Calculated properties

Calculations on CoSbTe (P213) (temperature: 300, grain: 50) with Boltzmann equation in PET-OMat (on a structure that the potential relaxed and DFT didn't) yield a mean phonon thermal conductivity κph at room temperature from the Peierls-Boltzmann equation with a learned interatomic potential of 11.00 W/m-K, a largest eigenvalue of the κl tensor at room temperature (MLIP + BTE) of 11.00 W/m-K, a smallest principal value of the MLIP-based BTE lattice thermal conductivity tensor at room temperature of 11 W/m-K, a ratio of largest to smallest principal lattice thermal conductivity at room temperature from the phonon Boltzmann equation with a machine-learnt potential of 1.00, a κL,avg (300 K, isotopically pure, BTE, MLIP) of 11.20 W/m-K and a mean ratio of phonon linewidth to phonon frequency at room temperature from the Boltzmann equation with MLIP force constants of 0.6 %.

Calculations on BiTeBr (P3m1) with r²SCAN yield an ε_inf of 8.95.

Calculations on GeSiCl4 (Amm2) with the Bethe-Salpeter equation (on r2SCAN's bands) yield a S1 exciton binding energy (BSE) of 1.022 eV, an E(first bright exciton) − E(S1) of 0.000 meV, a total oscillator strength of the lowest bright exciton of 2.45 per nm³, a f_osc (first bright exciton, optimal polarization) of 7.4 per nm³ and a singlet–triplet exchange splitting of the lowest exciton of 170.8 meV.

In the lab, NaMgF3 (Pnma) shows a volume of 11.17 Å³/atom (125 K, diffraction). With r²SCAN, we obtain for NaMgF3 (I4/mcm) a volume per atom of 11 Å3/atom.

With HSE06, we obtain for CsAl2OF5 (Imma) a calculated minimum direct energy gap of 6.43 eV and a mass density of 4.12 g cm⁻³.

Calculations on Li2LaO2(OH) (P21/m) with r²SCAN (remark: without LO-TO splitting) yield a highest-frequency Γ mode without LO–TO splitting of 3755 cm⁻¹.

With r2SCAN+rVV10, we obtain for Ca2RhH6 (Fm-3m) a mass density of 3.43 g cm⁻³, a crystal binding energy relative to isolated atoms of 3.35 eV/atom and a density of states at the Fermi level of 0.151 per eV per atom.

Calculations on Ba2SrBr6 (I4/mmm) with r2SCAN+rVV10 yield a static εr of 7.

Measurements on PbGeO3 (R-3) find a volume of 17.08 Å³/atom (293 K, diffraction). With PBE, we obtain for cubic perovskite PbGeO3 a volume per atom of 12 Å3/atom.

Calculations on NaPb2SbS4 (C2) with r2SCAN with spin-orbit coupling yield a r²SCAN band gap including spin–orbit coupling of 0.19 eV.

Calculations on LuNiSi2P (Cmmm) with r²SCAN yield a mass density of 6.95 g cm⁻³, a ΔE vs. competing phases of 191 meV atom⁻¹, a crystal binding energy relative to isolated atoms of 5.08 eV/atom and a density of states at the Fermi level of 0.17 per eV per atom.

Calculations on MgCu2-type CaAl2 (wavelength: 250, thickness: 10) with PBEsol, from the optical spectrum yield a plasma frequency of the conduction electrons of 5.86 eV.

Calculations on Pd2Hg (Immm) with phonons alone in PBEsol, at 300 K, with spin-orbit coupling yield a ρph(300 K) with SOC of 2.95 μΩ·cm and an electron λ_mfp (300 K, with SOC) of 35.0 nm.

With r2SCAN+rVV10, we obtain for LiBaBi (P63/mmc) a mass density of 5.92 g cm⁻³, a ΔE vs. competing phases of -70 meV atom⁻¹ and a crystal binding energy relative to isolated atoms of 3.17 eV/atom.

With the Bethe-Salpeter equation (on r2SCAN's bands), we obtain for SbF3 (Pnma) a S1 exciton binding energy (BSE) of 1.142 eV, an E(first bright exciton) − E(S1) of 225 meV, a total oscillator strength of the lowest bright exciton of 9.86 per nm³, a f_osc (first bright exciton, optimal polarization) of 29.6 per nm³ and a singlet–triplet exchange splitting of the lowest exciton of 1162.1 meV.

With a learned potential, at 300 K with vibrations, on a structure that the potential relaxed and DFT didn't, we obtain for BaPd5P3 (Cmcm) a volume at room temperature from a machine-learned potential including vibrational effects of 17.22 Å3/atom.

With r²SCAN, we obtain for Mg2Ag2In (I4mm) (no spin) a calculated electronic band gap of 0.0 eV.

Calculations on CsCuTeO3 (P21/m) (temperature: 300) with Boltzmann equation in PET-MAD, on a structure that the potential relaxed and DFT didn't yield a mean phonon thermal conductivity κph at room temperature from the Peierls-Boltzmann equation with a learned interatomic potential of 0.90 W/m-K, a largest eigenvalue of the κl tensor at room temperature (MLIP + BTE) of 1.09 W/m-K, a smallest principal value of the MLIP-based BTE lattice thermal conductivity tensor at room temperature of 0.65 W/m-K, a ratio of largest to smallest principal lattice thermal conductivity at room temperature from the phonon Boltzmann equation with a machine-learnt potential of 1.69, a κL,avg (300 K, isotopically pure, BTE, MLIP) of 0.90 W/m-K and a mean ratio of phonon linewidth to phonon frequency at room temperature from the Boltzmann equation with MLIP force constants of 3.8 %.

With r2SCAN+rVV10, we obtain for Hg2InSe3Br (P1) a calculated minimum direct energy gap of 1.16 eV.

When LuCuSe2 (trigonal, P-3) is measured, the density is 7.35 g/cm³ (X-ray). With r²SCAN, we obtain for LuCuSe2 (P2/m) a mass density of 7.41 g cm⁻³, a ΔE vs. competing phases of 15 meV atom⁻¹ and a crystal binding energy relative to isolated atoms of 4.67 eV/atom.

With r2SCAN+rVV10, harmonic, we obtain for Tl2BaTe2 (P-3m1) (element: Ba) a lowest Γ-point optical phonon wavenumber from vdW-corrected r2SCAN (negative values denote imaginary modes) of 35 cm⁻¹, a max. phonon frequency at q = 0 (r2SCAN, without NAC) of 112 cm⁻¹, a lowest phonon frequency at cell-doubling wave vectors from r2SCAN (negative values denote imaginary modes) of 13 cm⁻¹, a largest-magnitude imaginary frequency in the r2SCAN phonon spectrum (shown as negative, 0 if none) of 0 cm⁻¹, a highest lattice vibrational frequency from the r2SCAN meta-GGA of 137 cm⁻¹ and a mode-averaged phonon frequency ω_avg from the r2SCAN meta-GGA of 68 cm⁻¹.

With r²SCAN, we obtain for 2H-CuScO2 (P63/mmc) (temperature: 300) a phonon thermal conductivity κph in the direction where it is highest, from the Boltzmann equation with r2SCAN at room temperature of 28.64 W/m-K, an isotopically pure average lattice thermal conductivity at room temperature (r2SCAN, BTE) of 23.61 W/m-K, a τ_4ph⁻¹/τ_tot⁻¹ for heat-carrying modes (r2SCAN-BTE, T = 300 K) of 14 % and a mean free path above which phonons carry half of the heat at room temperature (Boltzmann transport, r²SCAN) of 107.1 nm.

Experiment gives CsIO3 (monoclinic) a density of 4.85 g/cm³. Calculations on CsIO3 (Pmn21) with r2SCAN+rVV10 yield a mass density of 5.19 g cm⁻³, a ΔE vs. competing phases of -88 meV atom⁻¹ and a crystal binding energy relative to isolated atoms of 3.25 eV/atom.

Calculations on Ta3Be2 (P4/mbm) with r²SCAN yield a magnetic moment per atom of 0.0 Bohr magnetons per atom.